Sr4CaCd (P4/mmm) was studied in PET-OMAD-S (machine-learned potential), where its Voigt–Reuss–Hill shear modulus equals 10.08 GPa, its VRH-averaged elastic modulus E equals 24.89 GPa, its stiffness matrix element C11 equals 32.25 GPa, its stiffness matrix element C12 equals 5.25 GPa, its stiffness matrix element C13 equals 11.33 GPa and its stiffness matrix element C33 equals 21.14 GPa.
Within PBEsol+D3, In2Al2NAs3 (Cmmm) is found to have a calculated bandgap of 0.00 eV.
Within PBEsol, Ta4N5 (I4/m) (-3% biaxial strain in the (100) plane, other dimensions held) is found to have a density of states N(E) averaged over approximately EF ± 0.2 eV of 0.163 states/eV per atom, a strain energy Es of 57.96 meV atom⁻¹ and a ⟨σ∥⟩ (tension positive) of -30.04 GPa.
chalcopyrite MgGeAs2 was studied in AK13, where its hole effective mass mh* harmonically averaged over directions equals 0.310 m_e.
In experiments on C3H5N3O8 (Cmc21), the volume is 10.48 Å³/atom (293 K, diffraction). Within SevenNet-l3i5+D3(BJ) (machine-learned potential), C3H5N3O8 (Cmc21) is found to have a cell volume per atom of 10.2 A^3/atom.
Cu2Au3Sn (Cmmm) was studied in BEEF-vdW, where its cell volume per atom equals 17.6 A^3/atom.
BaAuAg (C2/m) (in the unit cell of SrAuAg) was studied in PBEsol, where its mean nearest-neighbour (NN) spacing equals 2.917 Å and its mean distance between the barium site and the 16 closest atoms equals 3.502 Å.
Ge3SeTe2 (P3m1) was studied in LDA, where its formation energy equals -0.14 eV per atom.
CdGa2PbAs4 (I-42m) was studied in r²SCAN-L, where its calculated bandgap equals 0.00 eV.
Bi2Si3O9 (P63/m) (-1.5% biaxial strain in the (10-10) plane) was studied in PBEsol, where its cell volume per atom equals 13.4 A^3/atom.
CuInHf2O6 (R3) was studied in HSE06 (remark: doubtful: it includes the strain energy of another functional's geometry), where its formation energy equals -2.62 eV per atom.
In3Ga2P4As (I-4m2) (at 3 GPa) was studied in HSE06, where its cell volume per atom equals 23.1 A^3/atom.
Within LDA, Nb2V3Fe (R-3m) ((0001) in-plane biaxial strain of -1.6%) is found to have a density of states N(E) averaged over approximately EF ± 0.2 eV of 0.973 states/eV per atom.
MnCr3Ga4 (P4/mmm) was studied in PBEsol, where its net magnetization equals 1.19 μB/atom.
LaAg4Al2 (I4/mmm) was studied in PBEsol, where its cell volume per atom equals 18.7 A^3/atom.
Ta5Pb2C3 (R-3m) was studied in r2SCAN, where its density of states N(E) averaged over approximately EF ± 0.2 eV equals 0.440 states/eV per atom.
Within rev-vdW-DF2, orthorhombic PbZrO3 is found to have a calculated direct gap Eg,dir of 2.873 eV.
Sc5IrIn4 (P4/mmm) ((001) in-plane biaxial strain of +1%) was studied in LAK, where its density of states N(E) averaged over approximately EF ± 0.2 eV equals 0.695 states/eV per atom.
Within MACE-MPA-0 (machine-learned potential), LaFeCuAl5 (Imm2) (+6.75% shear strain between [001] and [010]) is found to have a strain energy Es of 11.46 meV atom⁻¹ and a shear stress of 3.079 GPa.
Within r2SCAN, Mo3Ta5 (P4/mmm) is found to have a cell volume per atom of 17.0 A^3/atom.
CdHgSSe (P3m1) was studied in PBEsol, where its cell volume per atom equals 26.9 A^3/atom.
K5CoSeO2 (P4/mmm) was studied in LDA+U, where its net magnetization equals 0.22 μB/atom.
Within MACE-MPA-0 (machine-learned potential), PbCdSTe (R3m) is found to have a Voigt–Reuss–Hill shear modulus of 5.69 GPa, a VRH-averaged elastic modulus E of 16.41 GPa, a stiffness matrix element C11 of 54.12 GPa, a stiffness matrix element C12 of 49.20 GPa, a stiffness matrix element C13 of 35.99 GPa and a stiffness matrix element C33 of 66.94 GPa.
Within PBEsol, perovskite KZnF3 (Pm-3m) (+2.4% biaxial strain in the (110) plane) is found to have an electron effective mass m* of 0.44 m_e.
A sheet of AlSe (biaxially strained in plane by +2%) was studied in r2SCAN, where its ionization potential equals 5.94 eV.
ZrSnTe4 (Cmc21) was studied in PET-OMat-S+D3(BJ) (machine-learned potential), where its lowest optical phonon frequency at Γ (imaginary shown as negative) equals 27.46 cm-1.
Mo2Ru (P-3m1) was studied in PBEsol, where its density of states N(E) averaged over approximately EF ± 0.2 eV equals 1.185 states/eV per atom, its Voigt–Reuss–Hill shear modulus equals 73.66 GPa, its VRH-averaged elastic modulus E equals 203.6 GPa, its stiffness matrix element C11 equals 411.7 GPa, its stiffness matrix element C12 equals 273.5 GPa and its stiffness matrix element C13 equals 190.1 GPa.
Within r2SCAN, Ti5W (P6/mmm) is found to have a calculated density of 7.059 g/cc, a mean nearest-neighbour (NN) spacing of 2.666 Å, a lattice parameter a of 4.580 Å, a lattice parameter c of 5.479 Å and a mean distance between the tungsten site and the 14 closest atoms of 2.923 Å.
MnAlSn (P4/nmm) (moments aligned ↑↑↓↓) was studied in r2SCAN (remark: doubtful), where its energy relative to the ferromagnetically initialized state equals 49.91 meV per Mn atom.
Within WC, K3TaSe3Te (Cmc21) is found to have a calculated bandgap of 1.77 eV.
Be2SnPbAs4 (I-4) was studied in HSE06, where its lattice parameter a equals 5.635 Å, its lattice parameter c equals 11.36 Å, its calculated density equals 5.927 g/cc, its mean nearest-neighbour (NN) spacing equals 2.364 Å, its minimum distance from Be to its nearest neighbors equals 2.266 Å and its maximum distance from Be to its first-shell neighbors equals 2.278 Å.
LaYRu2CSi2 (Cm) was studied in PET-OMat-S (machine-learned potential), where its lowest optical phonon frequency at Γ (imaginary shown as negative) equals 123.8 cm-1.